Calculated properties

We ran r2SCAN+rVV10 on a neutral Sn-on-Te antisite in Sn2S2SeTe (P3m1) (under -0.75% of biaxial strain in the (0001) plane (on the ordered crystal's own axes), 24-atom cell, from the pure elements) (remark: doubtful: it includes the strain energy of another functional's geometry) and found that its E_f is 0.32 eV. We ran AM05 on N substituting for O (site 3 of 5) in Ba2SrTi3O9 (Amm2) (11.1% N) and found that its total magnetic moment per cell is 1 μB and its highest spin moment of any atom is 0.558 μB. We ran r2SCAN on Pb_{As} in ThCr2Si2-type As2BaRh2 (I4/mmm) (sublattice concentration 1/10) (remark: doubtful) and found that its substitution energy is 1.28 eV. We ran MS2 on a Ga2LiSc2(100) slab (P4/mbm) (t_film = 6.9 Å) (remark: doubtful: it includes the strain energy of another functional's geometry) and found that its surface energy σ is 1.54 J m⁻². We ran HSEsol on a freestanding sheet of GaS and found that its CBM depth below vacuum is 3.57 eV. We ran HSEsol on a CaO6V2(010) slab (C2/m) (t_film = 7.3 Å) and found that its CBM depth below vacuum is 4.01 eV. When a CoGeNiSi(010) slab (Pmc2_1) (t_film = 17.8 Å) is calculated with r2SCAN (remark: doubtful: it includes the strain energy of another functional's geometry), the surface energy σ is 2.11 J m⁻². When V_{Cs}× (site 2 of 2) in Br3Cs2I3Mg2 (P-6m2) (30-atom host supercell) is calculated with PBEsol, the mean outward NN displacement Δr around the defect is 0.021 angstrom and the maximum change in position of a host atom is 0.071 angstrom. When C5Hf2NbTaTi (Imm2) is calculated with r2SCAN, the avg. distance from Ta to its 6 NNs is 2.240 angstrom. When C substituting for N in gamma-Ge3N4 (Fd-3m) (3.12% C) is calculated with HSE06+D3(BJ), the theoretical largest spacing between adjacent energy levels near the Fermi level is 2.438 eV, the theoretical energy gap between occupied and unoccupied states is 0.000 eV, the total magnetic moment per cell is 1 μB and the highest spin moment of any atom is 0.281 μB. We ran MEAM (force field) on L12 Fe3Pd (Pm-3m) and found that its cell volume per atom is 12.7 Å³ per atom. Experiment gives it a volume of 13.91 Å³/atom (diffraction). When a zinc blende BP(110) slab (t_film = 16.0 Å) is calculated with PBEsol, the surface energy σ is 2.21 J m⁻². We ran PBEsol on Co_{i}× in CoHfSi (Imm2) (biaxial ε∥ = -0.75%, (110) plane in the ordered lattice's basis, cell size 24 atoms) (remark: doubtful) and found that its near-Fermi-level density of states (DOS, window half-width ≈ 0.4 eV) is 0.774 states/eV per atom. When a L11 CoPt(11-20) slab (t_film = 6.8 Å) is calculated with PBE, the surface energy σ is 1.96 J m⁻². We ran rev-vdW-DF2 on a freestanding sheet of 2H-Te2W (N = 3 layers) and found that its cleavage energy Ecl is 0.38 J m⁻². We ran PBE+D3(BJ) on As_{S} (site 2 of 5) in S5SeSn2Zr (P3m1) (doped with 5% arsenic) and found that its a-axis length is 3.683 angstrom, its c is 17.61 angstrom, its average nearest-neighbor distance at the 3-coordinate dopant site is 2.733 angstrom and its ΔV/V (per-atom volumes) is 0.749 %.